Computed values

crystal & symmetry & functional & remark & result & observed \\
\hline
rutile F$_2$Mn & - & PBE & - & maximum local magnetic moment 4.17 μB; saturation magnetisation μ_0M_s 0.00 T; FM stabilisation energy against the most favourable competing order -51.5 meV per magnetic atom & ordered moment = 5 μB (rutile, for Mn) \\
monoclinic GdGeKS$_4$ & P2$_1$ & PBE & - & maximum local magnetic moment 6.90 μB; saturation magnetisation μ_0M_s 0.00 T; FM stabilisation energy against the most favourable competing order -1 meV per magnetic atom & - \\
Cu2MnSn & Fm-3m & PBE & - & maximum local magnetic moment 3.69 μB; saturation magnetisation μ_0M_s 0.75 T; magnitude of the spin polarization at the Fermi level 31 %; FM stabilisation energy against the most favourable competing order 100 meV per magnetic atom & ordered moment = 4.1 μB (Heusler, for Mn), saturation moment per atom = 1.028 μB (saturation magnetisation) \\
CoNi14In7 & C2/m & r2SCAN & the magnetic order is undecided & maximum local magnetic moment 2.05 μB; saturation magnetisation μ_0M_s 0.23 T; magnitude of the spin polarization at the Fermi level 29 % & - \\
Na3FeO4 & C2/c & r²SCAN+U & - & maximum local magnetic moment 2.69 μB; saturation magnetisation μ_0M_s 0.00 T; FM stabilisation energy against the most favourable competing order -22 meV per magnetic atom & - \\
GdIr & Pm-3m & r2SCAN & - & maximum local magnetic moment 7.10 μB; saturation magnetisation μ_0M_s 1.95 T; magnitude of the spin polarization at the Fermi level 1 %; FM stabilisation energy against the most favourable competing order 45 meV per magnetic atom & - \\
monoclinic MnO$_3$V & Cc & r2SCAN & - & maximum local magnetic moment 3.35 μB; saturation magnetisation μ_0M_s 0.00 T; FM stabilisation energy against the most favourable competing order -14.2 meV per magnetic atom & - \\
orthorhombic CaCoIr & Imma & r2SCAN & - & maximum local magnetic moment 1.77 μB; saturation magnetisation μ_0M_s 0.00 T; magnitude of the spin polarization at the Fermi level 0.0 %; FM stabilisation energy against the most favourable competing order -40 meV per magnetic atom & - \\
monoclinic Li$_2$MnO$_4$Sn & P2/c & r²SCAN+U & - & maximum local magnetic moment 4.19 μB; saturation magnetisation μ_0M_s 0.00 T; FM stabilisation energy against the most favourable competing order -5 meV per magnetic atom & - \\
rhombohedral AlMn$_4$Mo$_3$ & R$\bar{3}$m & r2SCAN & - & maximum local magnetic moment 3.27 μB; saturation magnetisation μ_0M_s 0.82 T; magnitude of the spin polarization at the Fermi level 49 %; FM stabilisation energy against the most favourable competing order 42 meV per magnetic atom & - \\
natisite-type Li$_2$O$_5$SiV & - & PBE & - & maximum local magnetic moment 0.67 μB; saturation magnetisation μ_0M_s 0.00 T; FM stabilisation energy against the most favourable competing order -2 meV per magnetic atom & ordered moment = 0.63 μB (for V, at 1.44 K, by neutron diffraction, on a powder) \\
Mn5O4 & C222 & r2SCAN & - & maximum local magnetic moment 3.80 μB; saturation magnetisation μ_0M_s 0.00 T; FM stabilisation energy against the most favourable competing order -361 meV per magnetic atom & - \\
TlMnZrF7 & Cmcm & r²SCAN+U+rVV10 & the magnetic order is undecided & maximum local magnetic moment 4.28 μB; saturation magnetisation μ_0M_s 0.00 T; FM stabilisation energy against the most favourable competing order 0.0 meV per magnetic atom & - \\
trigonal Bi$_5$Li$_2$Pr$_4$Rb$_4$ & P$\bar{3}$m1 & r2SCAN & 4f moments left out & maximum local magnetic moment 0.02 μB; saturation magnetisation μ_0M_s 0.01 T; magnitude of the spin polarization at the Fermi level 17 %; FM stabilisation energy against the most favourable competing order 7 meV per magnetic atom & - \\
orthorhombic Np$_2$Pt$_3$Si$_4$ & Cmcm & r2SCAN & - & maximum local magnetic moment 3.75 μB; saturation magnetisation μ_0M_s 0.00 T; magnitude of the spin polarization at the Fermi level 0.0 %; FM stabilisation energy against the most favourable competing order -69 meV per magnetic atom & - \\
orthorhombic Co$_2$O$_5$Sr$_2$ & Cmmm & r²SCAN+U & - & maximum local magnetic moment 2.75 μB; saturation magnetisation μ_0M_s 0.00 T & SrCoO2.5 (Ima2): ordered moment = 3.12 μB (for Co, give or take 0.13, the larger of two, on the octahedral site, at 10 K, by neutron diffraction, on a powder) \\
orthorhombic HfSTm & Pnma & r2SCAN & 4f moments left out; the magnetic order is undecided & maximum local magnetic moment 0.06 μB; saturation magnetisation μ_0M_s 0.05 T; magnitude of the spin polarization at the Fermi level 44 %; FM stabilisation energy against the most favourable competing order 2 meV per magnetic atom & - \\
monoclinic Co$_2$O$_{10}$V$_3$ & C2/m & r2SCAN & - & maximum local magnetic moment 0.36 μB; saturation magnetisation μ_0M_s 0.09 T; magnitude of the spin polarization at the Fermi level 100 %; FM stabilisation energy against the most favourable competing order 17 meV per magnetic atom & - \\
tetragonal EuLi$_2$Rh$_2$ & I4/mmm & r2SCAN & - & maximum local magnetic moment 6.63 μB; saturation magnetisation μ_0M_s 0.75 T; magnitude of the spin polarization at the Fermi level 73 %; FM stabilisation energy against the most favourable competing order 12 meV per magnetic atom & - \\
rhombohedral CoF$_6$W & R$\bar{3}$ & r²SCAN+U & - & maximum local magnetic moment 2.64 μB; saturation magnetisation μ_0M_s 0.11 T; FM stabilisation energy against the most favourable competing order -29 meV per magnetic atom & - \\
tetragonal O$_6$ReV$_2$ & P4$_2$/mnm & r2SCAN & - & maximum local magnetic moment 1.28 μB; saturation magnetisation μ_0M_s 0.63 T; magnitude of the spin polarization at the Fermi level 100 %; FM stabilisation energy against the most favourable competing order 17 meV per magnetic atom & - \\
cubic Be$_2$Mn & Fd$\bar{3}$m & r2SCAN & - & maximum local magnetic moment 3.08 μB; saturation magnetisation μ_0M_s 0.00 T; magnitude of the spin polarization at the Fermi level 0.0 %; FM stabilisation energy against the most favourable competing order -206 meV per magnetic atom & - \\
hexagonal NiPdPt & P6$_3$mc & PBE & - & maximum local magnetic moment 0.95 μB; saturation magnetisation μ_0M_s 0.42 T; magnitude of the spin polarization at the Fermi level 78 %; FM stabilisation energy against the most favourable competing order 23 meV per magnetic atom & - \\
hexagonal Cl$_5$Cs$_3$Ni & P6$_3$/mcm & r²SCAN+U & the magnetic order is undecided & maximum local magnetic moment 1.71 μB; saturation magnetisation μ_0M_s 0.08 T; FM stabilisation energy against the most favourable competing order 0.0 meV per magnetic atom & - \\